DFT results

When TaMo3 (space group Fm-3m) is calculated with MACE-MPA-0 (machine-learned potential), the ΔHf is -0.11 eV atom⁻¹. We ran LDA on HgInCl (space group F-43m, No. 216) and found that its atomic volume is 28.3 Å^3/atom. When ZrMoC2 (space group P63/mmc) is calculated with PBEsol, the atomic volume is 11.2 Å^3/atom. We ran r2SCAN+D3(BJ) on 1T-titanium ditelluride and found that its atomic volume is 27.0 Å^3/atom. In experiments on it, the volume is 26.76 Å³/atom (diffraction). When Sr3SSe2 (space group P-3m1) is calculated with HISS, the calculated minimum direct band gap is 4.113 eV, the directionally averaged hole effective mass (harmonic mean) is 0.512 m_0, the G_Hill is 31.99 GPa, the isotropic Young's modulus in the Voigt–Reuss–Hill (VRH) scheme is 78.58 GPa, the stiffness matrix element C11 is 88.36 GPa and the stiffness matrix element C12 is 24.76 GPa. We ran r2SCAN+rVV10 on GeBi4STe6 (space group P-3m1, No. 164) (remark: without LO-TO splitting) and found that its top zone-centre optical mode is 214 cm⁻¹. We ran PBEsol on RhCu2Al2 (space group P3m1) and found that its density of states within about 0.2 eV of the Fermi energy is 0.421 states/eV per atom, its G_Hill is 50.48 GPa, its isotropic Young's modulus in the Voigt–Reuss–Hill (VRH) scheme is 135.1 GPa, its stiffness matrix element C11 is 214.0 GPa, its stiffness matrix element C12 is 110.7 GPa and its stiffness matrix element C13 is 81.44 GPa. When ScGaAlN3 (space group Imm2, No. 44) (ε_[010] = +0.75%, uniaxial) is calculated with PBEsol, the calculated band gap is 1.59 eV. We ran vdW-DF2 on ordered Ga2Te2.5Se0.5 (space group Cm, No. 8) and found that its calculated band gap is 0.00 eV. When CoCuIn2 (space group Imm2, No. 44) is calculated with MACE-MPA-0 (machine-learned potential), the wavenumber of the lowest-lying optical phonon at the Brillouin zone centre (negative if imaginary) is 72.71 cm⁻¹. When IrNiSn4 (space group P4/mmm, No. 123) (keeping the CoNiSn4 lattice) is calculated with AM05, the calculated band gap is 0.00 eV. We ran HSE06 on V2Ni2PtPd (space group Pmm2, No. 25) (under biaxial strain of -1.5% in the (100) plane) and found that its wavenumber of the lowest-lying optical phonon at the Brillouin zone centre (negative if imaginary) is 76.80 cm⁻¹. We ran MACE-MPA-0 (machine-learned potential) on YPdAs (space group P63mc, No. 186) and found that its B0 is 104 GPa. We ran LDA on PbSiGe6 (space group I-4, No. 82) and found that its B0 is 67 GPa. When GeSb2Se4 (space group R-3m) (-2.25% uniaxial strain along [0001], other dimensions held) is calculated with SCAN (remark: doubtful: the gap is so narrow that the bands may be crossed or inverted), the calculated minimum direct band gap is 0.086 eV. We ran MACE-MPA-0 (machine-learned potential) on HfSn3S5Se3 (space group R3m, No. 160) and found that its G_Hill is 20.79 GPa, its isotropic Young's modulus in the Voigt–Reuss–Hill (VRH) scheme is 51.64 GPa, its stiffness matrix element C11 is 66.92 GPa, its stiffness matrix element C12 is 21.16 GPa, its stiffness matrix element C13 is 14.48 GPa and its stiffness matrix element C33 is 66.54 GPa.